formula & symmetry & measured & functional & calculated bandgap [eV] \\
\hline
AlN (aluminium nitride) & F-43m, #216 & band gap 5.34 eV (zincblende) & r2SCAN & 3.9 \\
BaZnO2 (barium zinc oxide) & P3121, #152 & - & HSE06 & 3.9 \\
BaAs2P & P-1, #2 & - & HSE06 & 0.0 \\
Ruddlesden-Popper Sr2TiO4 & I4/mmm & band gap 3.52 eV (powder, 295 K, diffuse reflectance) & an optimally tuned hybrid with spin-orbit coupling & 4.0 \\